DFT results

Experiment gives Pb2Sb2O7 (Fd-3m) a volume of 12.78 Å³/atom (diffraction).
Task: estimate the TM result for orthorhombic Pb2Sb2O7 (Imma).
Answer: volume per atom 14.0 Å³ per atom